compound & space group & lab value & theory & result \\
\hline
Sr$_4$CaCr$_2$O$_6$S$_2$ & No. 115 & - & r2SCAN meta-GGA & largest sphere-integrated spin magnetisation 2.24 μB; energy of the most stable non-altermagnetic spin configuration with respect to the most stable altermagnetic one -3.1 meV per magnetic atom \\
BaCoIn$_4$ & No. 51 & - & r2SCAN meta-GGA & largest sphere-integrated spin magnetisation 1.08 μB \\
CrN & Immm & CrN (orthorhombic antiferromagnetic, Pnma): ordered moment = 2.36 μB (for Cr, neutron diffraction) & r2SCAN meta-GGA & largest sphere-integrated spin magnetisation 2.33 μB \\
SrLaMnTiO6 & Pc & - & r2SCAN+U & largest sphere-integrated spin magnetisation 3.27 μB; energy of the most stable non-altermagnetic spin configuration with respect to the most stable altermagnetic one -0.4 meV per magnetic atom \\
Mn$_3$TeO$_8$ & No. 12 & - & r2SCAN+U+rVV10 & largest sphere-integrated spin magnetisation 3.32 μB \\
HfMoO4 & C2/m & - & r2SCAN+U & largest sphere-integrated spin magnetisation 1.15 μB \\
YOs$_3$O$_9$ & No. 11 & - & r2SCAN meta-GGA & largest sphere-integrated spin magnetisation 0.96 μB; energy of the most stable non-altermagnetic spin configuration with respect to the most stable altermagnetic one -10 meV per magnetic atom \\
SnMoF$_5$ & No. 15 & - & r2SCAN+U & largest sphere-integrated spin magnetisation 1.75 μB; mean spin-splitting energy over the uppermost 1 eV of the occupied bands 0.050 eV; average spin splitting within 1 eV above the conduction band minimum 0.047 eV; energy of the most stable non-altermagnetic spin configuration with respect to the most stable altermagnetic one -0.2 meV per magnetic atom \\
Cu2ZnB2O6 & P21/c & - & r2SCAN+U & largest sphere-integrated spin magnetisation 0.71 μB; energy of the most stable non-altermagnetic spin configuration with respect to the most stable altermagnetic one -3.3 meV per magnetic atom \\
Fe$_4$NiIr$_2$ & No. 15 & - & r2SCAN meta-GGA & largest sphere-integrated spin magnetisation 3.03 μB; energy of the most stable non-altermagnetic spin configuration with respect to the most stable altermagnetic one -147 meV per magnetic atom \\
MgCoSnO4 & Imma & - & r2SCAN+U & largest sphere-integrated spin magnetisation 2.61 μB; energy of the most stable non-altermagnetic spin configuration with respect to the most stable altermagnetic one -3.1 meV per magnetic atom \\
TaMoMn$_4$ & No. 216 & - & r2SCAN meta-GGA & largest sphere-integrated spin magnetisation 2.90 μB; energy of the most stable non-altermagnetic spin configuration with respect to the most stable altermagnetic one -8.4 meV per magnetic atom \\
BaSrCu$_2$O$_4$ & No. 38 & - & r2SCAN+U & largest sphere-integrated spin magnetisation 0.56 μB \\
CeHBr$_2$ & No. 160 & - & r2SCAN+rVV10 & largest sphere-integrated spin magnetisation 0.93 μB \\
CsFeIO$_6$ & No. 149 & - & r2SCAN meta-GGA & largest sphere-integrated spin magnetisation 3.12 μB \\
V$_4$CTe$_5$ & No. 12 & - & r2SCAN+rVV10 & largest sphere-integrated spin magnetisation 1.31 μB \\